Calculated properties

Measurements on MoO3 (orthorhombic alpha-MoO3, Pnma) find a smallest direct gap of 3.2 eV (nanostructure, diffuse reflectance spectroscopy). DFT-HSE06 predicts that orthorhombic molybdenum trioxide in Pmc2₁, #26 has a computed minimum vertical gap between the valence and conduction bands of 3.09 eV.
DFT-r2SCAN gives rhombohedral LuScC in R3, #146 a volume per atom of 19.0 Å3/atom.
r²SCAN+rVV10 gives trigonal Mn₄Se₃Br₂ in P-3m1, #164 a density of 4.72 g cm⁻³, a ΔE vs. competing phases of 168 meV atom⁻¹ and a cohesive energy (E_coh) of 3.63 eV atom⁻¹.
DFT-r2SCAN gives monoclinic Lu₆Y₆Ni₂CuGa₃Ge₆ in Pm, #6 a density of 7.59 g cm⁻³, a ΔE vs. competing phases of 70 meV atom⁻¹, a cohesive energy (E_coh) of 4.75 eV atom⁻¹ and a DOS at EF of 0.47 per eV per atom.
r²SCAN+rVV10 gives hexagonal Ca₂CuAsTe in P6₃/mmc, #194 a ΔEf of -1.31 eV atom⁻¹.
DFT-HSE06 predicts that monoclinic Na₆VO₄(O₂)₂ in P2₁/m, #11 has a computed minimum vertical gap between the valence and conduction bands of 1.13 eV, a density of 2.46 g cm⁻³ and a ΔE vs. competing phases of 65 meV atom⁻¹.
DFT-PBEsol gives KTaB2O6 in Cmc21 a density of 3.67 g cm⁻³ and a ΔE vs. competing phases of 101 meV atom⁻¹.
DFT-r2SCAN gives rhombohedral CaY₆Nb₆O₁₈ in R-3, #148 a K0 of 136 GPa.
DFT-r2SCAN predicts that hexagonal Ti₁₀Hg₇N₆ in P6₃/mmc, #194 has a K0 of 146 GPa.
the study of doping limits (r²SCAN+rVV10, against HSE06's band edges) predicts that hexagonal Ga₂TeSe in P-6m2, #187 has a p-type Fermi level limit above Ev of -0.77 eV.
DFT-PBEsol predicts that tetragonal thallium niobate in P4mm, #99 has a ΔEf of -2.11 eV atom⁻¹.
DFT-HSE06 gives KAgSc2V4O14 in Pc a magnetic moment per atom of 0.00 μB per atom.
DFT-r2SCAN gives monoclinic Sr₂₁Gd₂O₂₄ in P2/m, #10 a ΔEf of -3.04 eV atom⁻¹.
HSEsol predicts that orthorhombic Cs₁₅NaPd₈I₁₆Cl₃₂ in Imm2, #44 has a magnetic moment per atom of 0.00 μB per atom.
r²SCAN+rVV10 predicts that monoclinic HfSbTe₄ in P2/m, #10 has an exfoliation energy of 19.1 meV/Å^2 and an exfoliation energy without dispersion correction of 4.5 meV/Å^2.
DFT-r2SCAN predicts that rhombohedral CsAcTh₂Te₄ in R-3m, #166 has a ΔEf of -1.43 eV atom⁻¹.
DFT-r2SCAN gives tetragonal La₄ThO₅Te₃ in P4/nmm, #129 a volume per atom of 22.4 Å3/atom.
DFT-r2SCAN predicts that monoclinic Cd₂Zr₃O₈ in C2/m, #12 has a volume per atom of 14.2 Å3/atom.
Experimentally, Ca3N2 (α, anti-bixbyite, Ia-3) has a band gap of 1.55 eV. DFT-HSE06 predicts that monoclinic calcium nitride in C2/m, #12 has a computed band-gap energy of 2.42 eV.
DFT-r2SCAN predicts that W5Si6 in I4/mmm (elements: metals) has an E_form of the lowest-energy stoichiometric antisite pair of 3.88 eV.
DFT-r2SCAN predicts that orthorhombic VNiP in Pnma, #62 has a magnetic moment per atom of 0.00 μB per atom.
r²SCAN+rVV10 gives the (113) facet of tetragonal Mg₃Rh₂Cu₂CdSb₄ in P-4m2, #115 an E_surf of 1.19 J/m².
r²SCANh gives triclinic Ga₁₅HfSn₇IrO₄₀ in P1, #1 a computed SOC-corrected band gap of 1.46 eV, a density of 6.25 g cm⁻³ and a ΔE vs. competing phases of 99 meV atom⁻¹.
DFT-r2SCAN predicts that tetragonal Zr₄Mo₃C₂N₂ in I4/mmm, #139 has a volume per atom of 13.6 Å3/atom.